First-principles data

[PET-OMat-S+D3(BJ) (machine-learned potential)] MgO (magnesium monoxide) (Fm-3m), biaxial ε_∥ = +1.5%, (111) plane: cell volume per atom = 10 Å³/atom; vs experiment: unstrained MgO (Fm-3m): volume = 9.44 Å³/atom (diffraction)